Computed values

Task: estimate the Boltzmann equation in the hybrid HSE06 result for InAlSb2 [P-4m2].
Answer: lattice thermal conductivity anisotropy ratio κ$_{max}$/κ$_{min}$ at 300 K (BTE, HSE06) 1.28, smallest eigenvalue of κ$_{lat}$ (HSE06, phonon BTE, T = 300 K) 15.28 W/mK, mode-averaged phonon linewidth normalized by frequency at 300 K with the HSE06 hybrid functional 0.5 % and direction-averaged lattice thermal conductivity κ$_{lat}$ at 300 K from the HSE06 phonon BTE 18.17 W/mK

Task: estimate the Boltzmann equation in the hybrid HSE06 result for AgMg$_{2}$GaS$_{4}$ [I$\bar{4}$2m, tetragonal].
Answer: lattice thermal conductivity anisotropy ratio κ$_{max}$/κ$_{min}$ at 300 K (BTE, HSE06) 1.12, smallest eigenvalue of κ$_{lat}$ (HSE06, phonon BTE, T = 300 K) 3.45 W/mK, mode-averaged phonon linewidth normalized by frequency at 300 K with the HSE06 hybrid functional 2.0 % and direction-averaged lattice thermal conductivity κ$_{lat}$ at 300 K from the HSE06 phonon BTE 3.73 W/mK

Q: What does Boltzmann equation in the hybrid HSE06 give for AgIn$_{3}$Sb$_{2}$Te$_{2}$ [P$\bar{4}$m2, tetragonal] (remark: k-mesh untested)?
A: The lattice thermal conductivity anisotropy ratio κ$_{max}$/κ$_{min}$ at 300 K (BTE, HSE06) is 1.63, the smallest eigenvalue of κ$_{lat}$ (HSE06, phonon BTE, T = 300 K) is 2.37 W/mK and the directionally averaged HSE06 κ$_{L}$ at 300 K is 3.37 W/mK.

Q: What does Boltzmann equation in the hybrid HSE06 give for Cu$_{3}$V$_{2}$O$_{8}$ [P$\bar{1}$, triclinic] (remark: without scattering by spins)?
A: The lattice thermal conductivity anisotropy ratio κ$_{max}$/κ$_{min}$ at 300 K (BTE, HSE06) is 5.79, the smallest eigenvalue of κ$_{lat}$ (HSE06, phonon BTE, T = 300 K) is 2.11 W/mK and the directionally averaged HSE06 κ$_{L}$ at 300 K is 8.02 W/mK.

Q: What does Boltzmann equation in the hybrid HSE06 give for CrSnAsO$_{6}$ [P4$_{2}$nm, tetragonal] (remark: without scattering by spins)?
A: The lattice thermal conductivity anisotropy ratio κ$_{max}$/κ$_{min}$ at 300 K (BTE, HSE06) is 1.19, the smallest eigenvalue of κ$_{lat}$ (HSE06, phonon BTE, T = 300 K) is 27.69 W/mK and the directionally averaged HSE06 κ$_{L}$ at 300 K is 29.48 W/mK.

Task: estimate the Boltzmann equation in the hybrid HSE06 result for AgHf4N3 [R-3m] (remark: without scattering by electrons; metallic, and in good metals electrons carry most of the heat; the lattice part leaves out scattering by electrons, so may be too high).
Answer: lattice thermal conductivity anisotropy ratio κ$_{max}$/κ$_{min}$ at 300 K (BTE, HSE06) 3.24, smallest eigenvalue of κ$_{lat}$ (HSE06, phonon BTE, T = 300 K) 2.58 W/mK and directionally averaged HSE06 κ$_{L}$ at 300 K 6.4 W/mK

Q: What does Boltzmann equation in the hybrid HSE06 give for Rb$_{2}$Mn$_{3}$O$_{4}$ [C2/c, monoclinic] (remark: without scattering by spins)?
A: The lattice thermal conductivity anisotropy ratio κ$_{max}$/κ$_{min}$ at 300 K (BTE, HSE06) is 1.77, the smallest eigenvalue of κ$_{lat}$ (HSE06, phonon BTE, T = 300 K) is 1.16 W/mK and the directionally averaged HSE06 κ$_{L}$ at 300 K is 1.58 W/mK.

Q: What does Boltzmann equation in the hybrid HSE06 give for Ca$_{2}$FeAlO$_{5}$ [Ima2, orthorhombic] (remark: without scattering by spins)?
A: The lattice thermal conductivity anisotropy ratio κ$_{max}$/κ$_{min}$ at 300 K (BTE, HSE06) is 1.50, the smallest eigenvalue of κ$_{lat}$ (HSE06, phonon BTE, T = 300 K) is 2.05 W/mK and the directionally averaged HSE06 κ$_{L}$ at 300 K is 2.51 W/mK.

Task: estimate the Boltzmann equation in the hybrid HSE06 result for Ga$_{5}$P$_{3}$Te$_{3}$ [Pmm2, orthorhombic] (remark: k-mesh untested).
Answer: lattice thermal conductivity anisotropy ratio κ$_{max}$/κ$_{min}$ at 300 K (BTE, HSE06) 3.19, smallest eigenvalue of κ$_{lat}$ (HSE06, phonon BTE, T = 300 K) 3.32 W/mK, direction-averaged lattice thermal conductivity κ$_{lat}$ at 300 K from the HSE06 phonon BTE 5.91 W/mK and HSE06 mean lattice thermal conductivity κ$_{lat}$ at 300 K including boundary scattering in 20 nm grains 2.23 W/mK

Task: estimate the Boltzmann equation in the hybrid HSE06 result for Ag$_{2}$InGaO$_{4}$ [P$\bar{3}$m1, trigonal].
Answer: lattice thermal conductivity anisotropy ratio κ$_{max}$/κ$_{min}$ at 300 K (BTE, HSE06) 1.65, smallest eigenvalue of κ$_{lat}$ (HSE06, phonon BTE, T = 300 K) 10.17 W/mK, mode-averaged phonon linewidth normalized by frequency at 300 K with the HSE06 hybrid functional 2.5 % and direction-averaged lattice thermal conductivity κ$_{lat}$ at 300 K from the HSE06 phonon BTE 12.36 W/mK

Task: estimate the Boltzmann equation in the hybrid HSE06 result for Mg$_{2}$ZnS$_{3}$ [Cc, monoclinic].
Answer: lattice thermal conductivity anisotropy ratio κ$_{max}$/κ$_{min}$ at 300 K (BTE, HSE06) 1.20, smallest eigenvalue of κ$_{lat}$ (HSE06, phonon BTE, T = 300 K) 11.61 W/mK, mean relative phonon linewidth at 300 K (BTE, HSE06) 0.86 %, direction-averaged lattice thermal conductivity κ$_{lat}$ at 300 K from the HSE06 phonon BTE 12.80 W/mK and HSE06 mean lattice thermal conductivity κ$_{lat}$ at 300 K including boundary scattering in 20 nm grains 3.38 W/mK

Task: estimate the Boltzmann equation in the hybrid HSE06 result for FeNbO$_{4}$ [C2/m, monoclinic] (remark: without scattering by spins).
Answer: lattice thermal conductivity anisotropy ratio κ$_{max}$/κ$_{min}$ at 300 K (BTE, HSE06) 1.59, smallest eigenvalue of κ$_{lat}$ (HSE06, phonon BTE, T = 300 K) 6.77 W/mK, direction-averaged lattice thermal conductivity κ$_{lat}$ at 300 K from the HSE06 phonon BTE 8.40 W/mK and HSE06 mean lattice thermal conductivity κ$_{lat}$ at 300 K including boundary scattering in 50 nm grains 4.5 W/mK

Q: What does Boltzmann equation in the hybrid HSE06 give for GaSiO3 [P-31m]?
A: The lattice thermal conductivity anisotropy ratio κ$_{max}$/κ$_{min}$ at 300 K (BTE, HSE06) is 1.65, the smallest eigenvalue of κ$_{lat}$ (HSE06, phonon BTE, T = 300 K) is 30.78 W/mK, the mode-averaged phonon linewidth normalized by frequency at 300 K with the HSE06 hybrid functional is 0.7 % and the direction-averaged lattice thermal conductivity κ$_{lat}$ at 300 K from the HSE06 phonon BTE is 44.09 W/mK.

Task: estimate the Boltzmann equation in the hybrid HSE06 result for Ba$_{2}$SrY$_{2}$Cu$_{2}$PtO$_{10}$ [C2/m, monoclinic] (remark: without scattering by spins).
Answer: lattice thermal conductivity anisotropy ratio κ$_{max}$/κ$_{min}$ at 300 K (BTE, HSE06) 1.54, smallest eigenvalue of κ$_{lat}$ (HSE06, phonon BTE, T = 300 K) 2.52 W/mK and directionally averaged HSE06 κ$_{L}$ at 300 K 3.39 W/mK

Q: What does Boltzmann equation in the hybrid HSE06 give for MnVO4 [Imma] (remark: without scattering by spins)?
A: The lattice thermal conductivity anisotropy ratio κ$_{max}$/κ$_{min}$ at 300 K (BTE, HSE06) is 5.01, the smallest eigenvalue of κ$_{lat}$ (HSE06, phonon BTE, T = 300 K) is 2.67 W/mK and the directionally averaged HSE06 κ$_{L}$ at 300 K is 8.33 W/mK.

Q: What does Boltzmann equation in the hybrid HSE06+D3 give for AuSe2 [P21/m] (remark: without scattering by electrons)?
A: The lattice thermal conductivity anisotropy ratio κ$_{max}$/κ$_{min}$ at 300 K (BTE, HSE06) is 2.68, the smallest eigenvalue of κ$_{lat}$ (HSE06, phonon BTE, T = 300 K) is 1.33 W/mK and the directionally averaged HSE06 κ$_{L}$ at 300 K is 2.4 W/mK.

Task: estimate the Boltzmann equation in the hybrid HSE06 result for ScCrTeO$_{6}$ [P$\bar{3}$1c, trigonal] (remark: without scattering by spins).
Answer: lattice thermal conductivity anisotropy ratio κ$_{max}$/κ$_{min}$ at 300 K (BTE, HSE06) 1.44, smallest eigenvalue of κ$_{lat}$ (HSE06, phonon BTE, T = 300 K) 10.52 W/mK and directionally averaged HSE06 κ$_{L}$ at 300 K 13.62 W/mK

Task: estimate the Boltzmann equation in the hybrid HSE06 result for pauflerite (VO(SO$_{4}$)) (remark: without scattering by spins).
Answer: lattice thermal conductivity anisotropy ratio κ$_{max}$/κ$_{min}$ at 300 K (BTE, HSE06) 1.68, smallest eigenvalue of κ$_{lat}$ (HSE06, phonon BTE, T = 300 K) 2.79 W/mK and directionally averaged HSE06 κ$_{L}$ at 300 K 3.6 W/mK

Task: estimate the Boltzmann equation in the hybrid HSE06 result for MgCr$_{2}$S$_{4}$ [Fd$\bar{3}$m, cubic] (remark: without scattering by spins).
Answer: lattice thermal conductivity anisotropy ratio κ$_{max}$/κ$_{min}$ at 300 K (BTE, HSE06) 1.00, smallest eigenvalue of κ$_{lat}$ (HSE06, phonon BTE, T = 300 K) 22.53 W/mK, direction-averaged lattice thermal conductivity κ$_{lat}$ at 300 K from the HSE06 phonon BTE 22.53 W/mK and HSE06 mean lattice thermal conductivity κ$_{lat}$ at 300 K including boundary scattering in 50 nm grains 7.2 W/mK

Q: What does Boltzmann equation in the hybrid HSE06 give for NiSO$_{4}$ [Cmcm, orthorhombic] (remark: without scattering by spins)?
A: The lattice thermal conductivity anisotropy ratio κ$_{max}$/κ$_{min}$ at 300 K (BTE, HSE06) is 1.43, the κ$_{L}$ along the lowest-κ$_{L}$ direction (HSE06, 300 K) is 6.58 W/mK and the direction-averaged lattice thermal conductivity κ$_{lat}$ at 300 K from the HSE06 phonon BTE is 7.89 W/mK.

Task: estimate the Boltzmann equation in the hybrid HSE06 result for AlVO$_{3}$ [R$\bar{3}$, rhombohedral] (remark: without scattering by spins).
Answer: lattice thermal conductivity anisotropy ratio κ$_{max}$/κ$_{min}$ at 300 K (BTE, HSE06) 1.11, smallest eigenvalue of κ$_{lat}$ (HSE06, phonon BTE, T = 300 K) 20.70 W/mK and directionally averaged HSE06 κ$_{L}$ at 300 K 21.6 W/mK

Q: What does Boltzmann equation in the hybrid HSE06 give for Y3InTe2 [Immm] (remark: without scattering by electrons; metallic, and in good metals electrons carry most of the heat; the lattice part leaves out scattering by electrons, so may be too high)?
A: The lattice thermal conductivity anisotropy ratio κ$_{max}$/κ$_{min}$ at 300 K (BTE, HSE06) is 1.83, the κ$_{L}$ along the lowest-κ$_{L}$ direction (HSE06, 300 K) is 10.61 W/mK and the direction-averaged lattice thermal conductivity κ$_{lat}$ at 300 K from the HSE06 phonon BTE is 13.62 W/mK.

Q: What does Boltzmann equation in the hybrid HSE06 give for TlSc$_{4}$N$_{3}$ [P6$_{3}$/mmc, hexagonal] (remark: without scattering by electrons; metallic, and in good metals electrons carry most of the heat; the lattice part leaves out scattering by electrons, so may be too high)?
A: The lattice thermal conductivity anisotropy ratio κ$_{max}$/κ$_{min}$ at 300 K (BTE, HSE06) is 2.82, the smallest eigenvalue of κ$_{lat}$ (HSE06, phonon BTE, T = 300 K) is 7.71 W/mK and the directionally averaged HSE06 κ$_{L}$ at 300 K is 17.09 W/mK.

Q: What does Boltzmann equation in the hybrid HSE06 give for Li3CrV2O6 [C2/m] (remark: without scattering by spins)?
A: The lattice thermal conductivity anisotropy ratio κ$_{max}$/κ$_{min}$ at 300 K (BTE, HSE06) is 2.57, the smallest eigenvalue of κ$_{lat}$ (HSE06, phonon BTE, T = 300 K) is 5.22 W/mK and the directionally averaged HSE06 κ$_{L}$ at 300 K is 9.75 W/mK.

Q: What does Boltzmann equation in the hybrid HSE06 give for delafossite CuFeO$_{2}$ (remark: without scattering by spins)?
A: The lattice thermal conductivity anisotropy ratio κ$_{max}$/κ$_{min}$ at 300 K (BTE, HSE06) is 2.03, the smallest eigenvalue of κ$_{lat}$ (HSE06, phonon BTE, T = 300 K) is 17.87 W/mK and the directionally averaged HSE06 κ$_{L}$ at 300 K is 24.0 W/mK.
Experimentally, it has a thermal conductivity of 6 W/(m K) (304 K).